Simulation summary

MACE-MPA-0 (machine-learned potential) run on B1 scandium antimonide finished: V/N = 25.6 A^3/atom; vs lab value: volume = 25.14 Å³/atom (diffraction)